{"compound": "hexagonal-diamond Ge", "space_group": "P63/mmc", "method": "PET-MAD-S 1.6 (machine-learned potential)", "volume [Å³/atom]": 23.0, "observed": "Ge (Fd-3m): volume 22.63 Å³/atom (diffraction)"}
{"compound": "Ga₄TeS₃", "space_group": "P3m1, no. 156", "method": "rVV10", "remark": "without LO-TO splitting", "highest zone-center phonon frequency [cm-1]": 316}
{"compound": "Fe₂SiGe", "space_group": "P4/mmm, no. 123", "method": "DFT (LDA)", "formation energy [eV/atom]": -0.40}
{"compound": "CoIrGe2Si2", "space_group": "R-3m", "method": "r2SCAN+rVV10", "volume [Å³/atom]": 14.8}
{"compound": "AlGaSe5", "space_group": "I-4", "method": "hybrid DFT (HSE06)", "calculated band gap [eV]": 2.45}
{"compound": "HfTaNbAu", "space_group": "F4̄3m, no. 216", "method": "DFT (PBEsol)", "volume [Å³/atom]": 17.9}
{"compound": "Ag2CdSiTe4", "space_group": "I-42m", "method": "SevenNet-l3i5 (machine-learned potential)", "formation energy [eV/atom]": -0.20}
{"compound": "CoNi₂InSb", "space_group": "P3m1, no. 156", "method": "r2SCAN+rVV10", "formation energy [eV/atom]": 0.02}
{"compound": "TaTiNb₄Si₄", "space_group": "P4/m, no. 83", "method": "DFT (r2SCAN)", "volume [Å³/atom]": 15.7}
{"compound": "AuCuAl₂Te₄", "space_group": "I4̄2m, no. 121", "method": "HISS", "calculated smallest direct gap [eV]": 1.666, "hole mass (harmonic mean over directions) [m_e]": 0.269}
{"compound": "Cs₂RbI₃", "space_group": "P3̄m1, no. 164", "system": "constrained to the Cs₂RbBr₃ lattice", "method": "hybrid DFT (HSE06)", "mean distance to the nearest neighbour [Å]": 3.590, "mean distance from the I site to its 6 nearest neighbours [Å]": 3.615}
{"compound": "CaCd₂ZnS₄", "space_group": "R3m, no. 160", "method": "PET-MAD-S 1.6 (machine-learned potential)", "remark": "doubtful: the cell is unstable against strain in DFT", "shear modulus (Hill average) [GPa]": 6.51, "Young's modulus (Hill average) [GPa]": 18.82, "elastic constant C11 [GPa]": 78.09, "elastic constant C12 [GPa]": 45.55, "elastic constant C13 [GPa]": 40.04, "elastic constant C33 [GPa]": 100.4}
{"compound": "VSnS₃Se", "space_group": "Pm, no. 6", "method": "rVV10", "net magnetic moment [μB/atom]": 0.12}
{"compound": "CdAl₂O₄", "space_group": "Pnma, no. 62", "method": "MGGAC", "mean electron effective mass [m_e]": 0.36}
{"compound": "ZrTaB₄", "space_group": "Immm, no. 71", "method": "DFT (PBEsol)", "longitudinal speed of sound in a polycrystal [km/s]": 8.060, "transverse speed of sound in a polycrystal [km/s]": 5.055, "elastic Debye temperature [K]": 782.7}
{"compound": "Na3Li5S4", "space_group": "Pm", "method": "DFT (PBEsol)", "mean electronic relative permittivity": 4.020, "long-wavelength refractive index (mean over directions)": 2.005}
{"compound": "NbP₂", "space_group": "Immm, no. 71", "method": "LDA (VWN)", "density of states within about 0.2 eV of the Fermi level [states/eV per atom]": 0.159}
{"compound": "Ag3ZrF7", "space_group": "Cm", "method": "DFT (PBEsol)", "remark": "without LO-TO splitting", "highest zone-center phonon frequency [cm-1]": 539}
{"compound": "In₅NAs₄", "space_group": "Imm2, no. 44", "method": "TM", "density of states within about 0.2 eV of the Fermi level [states/eV per atom]": 0.029}
{"compound": "wurtzite BeTe", "space_group": "P6₃mc, no. 186", "system": "(0001) plane strained biaxially by +1.2%", "method": "hybrid DFT (HSE06)", "calculated smallest direct gap [eV]": 3.374, "observed": "unstrained BeTe (F-43m): smallest direct gap 4.1 eV (298 K)"}
{"compound": "Nb₅Ni", "space_group": "Cmmm, no. 65", "system": "(001) plane strained biaxially by -2%", "method": "MACE-MPA-0 (machine-learned potential)", "volume [Å³/atom]": 16.7, "observed": "unstrained Nb5Ni (Fd-3m): volume 16.44 Å³/atom (diffraction)"}
{"compound": "15R-SiC", "space_group": "R3m, no. 160", "system": "-0.8% [112̄0] uniaxial strain", "method": "DFT (PBEsol)", "lowest optical phonon at the zone centre (negative if imaginary) [cm⁻¹]": 160.6}
{"compound": "rock-salt BaSe", "space_group": "Fm-3m", "method": "evGW0@r2SCAN", "calculated band gap [eV]": 3.26, "observed": "band gap 3.58 eV"}
{"compound": "In₂ScAsS₃", "space_group": "Cm, no. 8", "method": "SCAN+rVV10", "mean electron effective mass [m_e]": 0.20}
{"compound": "CdHgTe2", "space_group": "R3m", "method": "DFT (r2SCAN)", "formation energy [eV/atom]": -0.38}
{"compound": "W₃Te₅Se", "space_group": "Cm, no. 8", "method": "PBE0-1/3", "calculated smallest direct gap [eV]": 2.502}
{"compound": "Cu₈SnSi", "space_group": "P4/m, no. 83", "method": "DFT (r2SCAN)", "calculated band gap [eV]": 0.00}
{"compound": "Nb₃Al₅As", "space_group": "C2, no. 5", "method": "DFT (r2SCAN)", "mean distance from the Al site to its 10 nearest neighbours [Å]": 2.819}
{"compound": "Hf₂TaIrO₈", "space_group": "Cmm2, no. 35", "method": "DFT (LDA)", "remark": "doubtful: it includes the strain energy of another functional's geometry", "formation energy [eV/atom]": -3.03}
{"compound": "InGa5As6", "space_group": "R3", "method": "DFT (PBEsol)", "shear modulus (Hill average) [GPa]": 38.70, "Young's modulus (Hill average) [GPa]": 97.18, "elastic constant C11 [GPa]": 123.3, "elastic constant C12 [GPa]": 44.25, "elastic constant C13 [GPa]": 29.35}
{"compound": "PbSn₅S₆", "space_group": "C2/m, no. 12", "method": "DFT (LDA)", "volume [Å³/atom]": 23.3}
{"compound": "BaCaSbF", "space_group": "P4/nmm, no. 129", "method": "DFT (PBEsol)", "shear modulus (Hill average) [GPa]": 16.67, "Young's modulus (Hill average) [GPa]": 43.19, "elastic constant C11 [GPa]": 62.45, "elastic constant C12 [GPa]": 20.93, "elastic constant C13 [GPa]": 27.43}